Simulation summary

1. trirutile Cr$_{2}$TeO$_{6}$: r²SCAN+U G-modulus 117 GPa, tensile modulus 299 GPa
2. Zr$_{3}$MnRb$_{2}$O$_{2}$F$_{12}$ in No. 44: r²SCAN+U+rVV10 atomic volume 14.8 A^3/atom
3. Li3Pd2CuH9 in R-3m: r²SCAN B$_{0}$ 50 GPa
4. CeSr$_{2}$S$_{4}$ in No. 55: AMSET (on r²SCAN's bands) photodiode electron mobility μ$_{n}$ 0.2 cm2/V·s, photodiode hole mobility μ$_{h}$ 2.3 cm2/V·s
5. Sr3Sn4S5 in R-3m: r²SCAN+rVV10 G-modulus 20 GPa, tensile modulus 53 GPa
6. PbBrF in No. 62: revTPSS atomic volume 23.4 A^3/atom; vs measured: PbBrF (P4/nmm): volume = 22.10 Å³/atom (diffraction)
7. Ac$_{3}$O$_{4}$ in No. 220: r²SCAN+rVV10 density 10.40 g/cm3, decomposition energy ΔE$_{d}$ (compound minus competing phases) 251 meV/atom, E$_{coh}$ 6.48 eV/atom, electronic density of states at the Fermi level N(E$_{F}$) 0.63 per eV per atom
8. Zn$_{4}$Ni$_{15}$As in No. 123: r²SCAN, for the best-conducting or the mean polarisation (remark: above a zero of ε1 at 11.91 eV that is too damped to count) ħω_p of the lowest plasmon (most conductive polarisation or polarisation average) 14.15 eV
9. Ni$_{10}$Si$_{3}$O$_{16}$ in No. 166: r²SCAN B$_{0}$ 210 GPa
10. anatase TiO2 in I41/amd: r²SCAN theoretical minimum direct band gap 2.87 eV; vs measured: smallest direct gap = 3.5 eV (anatase)
11. NaNbSiO5 in P21/c, gap: G0W0, wavelength: 193, period: 100, width: 30, height: 150: Meep, on r²SCAN with the gap of G₀W₀@r²SCAN wire-grid polarisation extinction ratio for 193 nm light 12.0 dB, optical transmission through the wire-grid polarizer (WGP) at 193 nm 34 %
12. TaAu$_{3}$Te$_{4}$ in No. 215: r²SCAN+rVV10 B$_{0}$ 32 GPa
13. InNbMoTe4 in Pbcm, temperature: 300: Boltzmann equation in PET-MAD, on a structure that the potential relaxed and DFT didn't proportion of lattice thermal conductivity due to interband phonon tunnelling at 300 K (Boltzmann transport, machine-learned interatomic potential) 6.71 %, four-phonon scattering fraction for heat-carrying phonons at 300 K (BTE, MLIP) 10.9 %, phonon MFP at 50% of cumulative κ$_{L}$ at 300 K from the Boltzmann transport equation with an MLIP 14.4 nm, lattice thermal conductivity along the a axis at 300 K from the Boltzmann transport equation with a machine learning interatomic potential 2.47 W/mK, κ$_{L}$ along b at 300 K (BTE, MLIP) 0.37 W/mK, lattice thermal conductivity along [001] at 300 K obtained by solving the BTE with MLIP force constants 2.08 W/mK
14. antifluorite Na$_{2}$O: DD-r²SCANH DD-r2SCANH minimum direct gap minus fundamental gap 0.00 eV
15. NbBiO$_{4}$ in No. 13: HSE06 theoretical bandgap 3.32 eV; vs measured: NbBiO4 (phase not stated): band gap = 3.5 eV
16. CdSrSi in No. 216: r²SCAN+rVV10 formation energy from the elements -0.29 eV/atom